DFT results

We ran PBEsol on a (010)-oriented surface of AlAsAuBr in Cc, no. 9 (13.7 Å thick) and found that its ionization energy is 5.30 eV.
When a (010)-oriented surface of As$_{2}$GaIn$_{3}$P$_{2}$ in Cm, no. 8 (6.2 Å thick) is calculated with HSE06@PBE, the ionization energy is 5.44 eV.
We ran PBEsol on a 2D slab of OTl$_{2}$ and found that its ionization energy is 4.86 eV.
We ran r2SCAN on a (010)-oriented surface of ordered In$_{0.5}$Ga$_{0.5}$N in Cm, no. 8 (6.8 Å thick) and found that its ionization energy is 5.68 eV.
When a (010)-oriented surface of Al$_{3}$AsGa$_{2}$P$_{4}$ in Cm, no. 8 (5.8 Å thick) is calculated with revPBE, the ionization energy is 5.35 eV.
We ran WC on a (11$\bar{2}$0)-oriented surface of AlGa$_{2}$N$_{3}$ in P3m1, no. 156 (9.5 Å thick) and found that its ionization energy is 5.66 eV.
When a (110)-oriented surface of Ge (6.0 Å film with H-terminated surfaces) is calculated with rSCAN, the ionization energy is 4.80 eV.
When a (001)-oriented surface of Si in C2/m, no. 12 (11.1 Å film with H-terminated surfaces) is calculated with r2SCAN, the ionization energy is 5.15 eV.
We ran revPBE+D3(BJ) on a 2D slab of IPZn$_{2}$ in R3m, no. 160 (thickness of 4 layers) (remark: doubtful) and found that its ionization energy is 3.88 eV.
We ran PBE on a (010)-oriented surface of CoF$_{4}$Li in P2$_{1}$/c, no. 14 (4.8 Å thick) (remark: not the ground state) and found that its ionization energy is 7.81 eV.
We ran PBE+D3(BJ) on a 2D slab of ordered Sn$_{0.5}$Ge$_{0.5}$Se$_{2}$ in C2/m, no. 12 (thickness of 3 layers) and found that its ionization energy is 5.71 eV.
We ran PBE on a (11$\bar{2}$0)-oriented surface of GaPSZn in R3m, no. 160 (7.6 Å thick) and found that its ionization energy is 5.73 eV.
We ran vdW-DF-cx on a 2D slab of GeSb$_{4}$SnTe$_{8}$ in C2/m, no. 12 (1L) and found that its ionization energy is 4.75 eV.
Experimentally, GeSe (orthorhombic (GeS-type, Pnma)) has an ionisation energy of 5.47 eV (photoemission). When a 2D slab of alpha-GeSe in Pnma, no. 62 (thickness of 4 layers) is calculated with HSE06@PBE, the ionization energy is 4.77 eV.
We ran rSCAN on a (11$\bar{2}$0)-oriented surface of AlB$_{2}$P$_{2}$Sb in P3m1, no. 156 (3.6 Å thick) and found that its ionization energy is 5.57 eV.
When a (010)-oriented surface of cryolite-type Cl$_{6}$Na$_{3}$Sc (7.2 Å thick) is calculated with r2SCAN, the ionization energy is 7.37 eV.